Simulation summary

* Cu3Au-type Pt3Pb: HISS+SOC average volume per atom 16.7 A^3/atom; vs experimental value: volume 16.71 Å³/atom (diffraction)
* ScIn3 (I4/mmm): hybrid DFT (HSE06) calculated electronic band gap 0.00 eV
* V3Cr (#225): hybrid DFT (HSE06) near-Fermi-level density of states (DOS, window half-width ≈ 0.2 eV) 1.025 states/eV per atom, average Fermi velocity 5.525 10⁵ m/s
* CuPbBi (F-43m): PET-OMat-S (machine-learned potential) (remark: without LO-TO splitting) maximum zone-center phonon frequency (no LO-TO splitting) 99 1/cm
* MgZrCuAg (#216), constrained to the MgZrAuAg lattice: hybrid DFT (HSE06) calculated electronic band gap 0.00 eV
* Ca2S3O3 (#5): hybrid DFT (HSE06) average volume per atom 17.5 A^3/atom
* Ga3NSbAs (Cc): DFT (r2SCAN) longitudinal wave velocity of the polycrystalline aggregate 5.009 km s⁻¹, polycrystalline transverse sound velocity 2.898 km s⁻¹, θD from the mean sound velocity 352.9 K
* Mg2Cd2ZnS5 (#8): r²SCAN+D3(BJ)-ATM hole effective mass (harmonic mean over directions) 0.563 m_0
* WAlO4 (C2/m): DFT (r2SCAN) calculated electronic band gap 1.41 eV
* Ag2HgGeTe4 (I-42m), +1% biaxial strain in the (100) plane: PET-OMat-S+D3(BJ) (machine-learned potential) average volume per atom 31.9 A^3/atom
* Sc2LiGa3 (#156): r²SCAN+SOC near-Fermi-level density of states (DOS, window half-width ≈ 0.2 eV) 0.232 states/eV per atom
* Ta3Ru4Cu (#47), uniaxial [001] strain of +4.5%, laterally clamped: MACE-MPA-0 (machine-learned potential) strain energy 33.04 meV atom⁻¹, longitudinal stress in uniaxial tension (+) or compression (−) 14.32 GPa
* Cu (Fm-3m), +1% uniaxial strain along [001]: DFT (r2SCAN) near-Fermi-level density of states (DOS, window half-width ≈ 0.2 eV) 0.285 states/eV per atom, average Fermi velocity 11.40 10⁵ m/s, directionally averaged bare plasma frequency 9.262 eV, ħω_p,ab 9.261 eV, ħω_p,c 9.265 eV, directionally averaged resistivity–mean free path product 6.574 10⁻¹⁶ Ω m²; vs experimental value: unstrained Cu (Fm-3m): plasma energy 9.3 eV (bulk, Drude parameter), plasma energy 9.3 eV (bulk), plasma energy 8.76 eV (Drude fit to optical data)
* Al2PAs (P3m1), on the lattice of Ga2PAs: GFN1-xTB (tight binding) lowest zone-centre optic mode frequency (negative when imaginary) 42.38 1/cm
* CsOsF6 (R-3m), on the lattice of FrOsF6: DFT (r2SCAN) largest local spin magnetic moment μ_spin 1.678 μ_B
* AlSn3Cu2 (#42), ε_[010] = -3.6%, uniaxial: hybrid DFT (HSE06) (remark: doubtful: this method may have relaxed the cell to another structure than the given one) near-Fermi-level density of states (DOS, window half-width ≈ 0.2 eV) 0.264 states/eV per atom, longitudinal stress in uniaxial tension (+) or compression (−) -2.547 GPa
* NbRh2Cu (#123): LDA (VWN) calculated electronic band gap 0.00 eV
* YRuIr (Imma), +1.5% biaxial strain in the (001) plane: DFT (r2SCAN) lowest zone-centre optic mode frequency (negative when imaginary) 36.14 1/cm
* hydrogen bromide phase III: G0W0+BSE ground-state direct-exciton binding energy 1.480 eV, energy of the lowest optically active exciton 6.291 eV, real part of the complex refractive index at 589 nm with excitonic effects 1.682
* Ba2AgMg (#38): DFT-PBEsol near-Fermi-level density of states (DOS, window half-width ≈ 0.2 eV) 0.775 states/eV per atom, average Fermi velocity 3.425 10⁵ m/s, isotropic shear modulus μ (Hill approximation) 8.12 GPa, Hill-averaged Young's modulus 21.26 GPa, isotropic Poisson ratio (VRH) 0.309, longitudinal wave velocity of the polycrystalline aggregate 2.567 km s⁻¹
* dhcp Pd (P63/mmc), +1.6% uniaxial strain along [11-20], other dimensions held: DFT (LDA) near-Fermi-level density of states (DOS, window half-width ≈ 0.2 eV) 2.267 states/eV per atom, average Fermi velocity 2.276 10⁵ m/s
* Ca2Hf3O8 (#12), strained +1.5% in shear between [100] and [010]: hybrid DFT (HSE06) calculated electronic band gap 5.82 eV
* LiHg2BSe4 (#82), -3% equibiaxial strain in (001): optB88-vdW average volume per atom 23.4 A^3/atom
* CdHg3ZnS5 (#160), under 0.5 GPa: r²SCAN+D3(BJ) average volume per atom 24.0 A^3/atom